Task: estimate the r²SCAN result for ordered MgGa1.5Al0.5O4 [R3m].
Answer: ΔH_f -2.54 eV atom⁻¹

Task: estimate the PBEsol result for Ca2GaSi3 [Pmm2].
Answer: ΔH_f -0.44 eV atom⁻¹

Task: estimate the N12 result for WScB2 [Amm2].
Answer: ΔH_f -0.68 eV atom⁻¹

Q: What does SevenNet-0 (machine-learned potential) give for HfHgCuNaSSe3 [P1]?
A: The ΔH_f is -0.72 eV atom⁻¹.

Task: estimate the LDA result for AgCs3Te [P63/m].
Answer: ΔH_f -0.60 eV atom⁻¹

Task: estimate the PBEsol result for SnCoLiNaO4 [P2/m].
Answer: ΔH_f -1.48 eV atom⁻¹

Task: estimate the RPA@r2SCAN result for TaNb7Pt4 [I4mm].
Answer: ΔH_f -0.41 eV atom⁻¹

Task: estimate the r2SCAN+SOC result for In5N3P2 [R-3m].
Answer: ΔH_f 0.17 eV atom⁻¹

Q: What does MACE-MPA-0 (machine-learned potential) give for B2 ZrCo (remark: not the ground state)?
A: The ΔH_f is -0.28 eV atom⁻¹.
In the lab, ZrCo (Pm-3m) shows a formation enthalpy of -71.6 kJ/mol (298 K, direct synthesis calorimetry).

Task: estimate the PET-MAD-S 1.6 (machine-learned potential) result for Ga4HgP4S [R3m].
Answer: ΔH_f -0.47 eV atom⁻¹

Q: What does PBEsol give for AlFe8 [I4/mmm]?
A: The ΔH_f is -0.08 eV atom⁻¹.

Task: estimate the r²SCAN result for Mg2ScZn6 [P6/mmm].
Answer: ΔH_f -0.19 eV atom⁻¹

Q: What does PBEsol give for Na2KP [R3m]?
A: The ΔH_f is -0.26 eV atom⁻¹.

Task: estimate the PET-OMat-S (machine-learned potential) result for AlWNb [Imma].
Answer: ΔH_f -0.10 eV atom⁻¹

Task: estimate the SevenNet-0 (machine-learned potential) result for AlSc3Si2 [Immm].
Answer: ΔH_f -0.75 eV atom⁻¹

Task: estimate the r²SCAN result for Al2Ag3Cu3 [P-62m].
Answer: ΔH_f -0.07 eV atom⁻¹

Task: estimate the HSE06 result for Pd2CoCuAs2 [P-4m2].
Answer: ΔH_f -0.26 eV atom⁻¹

Task: estimate the RPA@r2SCAN result for GaAl3N2P2 [P3m1].
Answer: ΔH_f -0.66 eV atom⁻¹

Q: What does MACE-MPA-0 (machine-learned potential) give for SrCuZn2In [Imm2]?
A: The ΔH_f is -0.22 eV atom⁻¹.

Task: estimate the SevenNet-0 (machine-learned potential) result for Zn3Ga3Si2TaO14 [P321].
Answer: ΔH_f -2.07 eV atom⁻¹

Q: What does r2SCAN+D3(BJ) give for ordered InSe0.75S0.25 [Pm]?
A: The ΔH_f is -0.68 eV atom⁻¹.

Task: estimate the SCAN+rVV10 result for ZnPdRhAl [F-43m].
Answer: ΔH_f -0.86 eV atom⁻¹

Task: estimate the PET-OMat-S (machine-learned potential) result for AgCdGaSe3 [Cm].
Answer: ΔH_f -0.49 eV atom⁻¹

Q: What does PBEsol give for La2Y4SnSiC2 [I4/mmm]?
A: The ΔH_f is -0.51 eV atom⁻¹.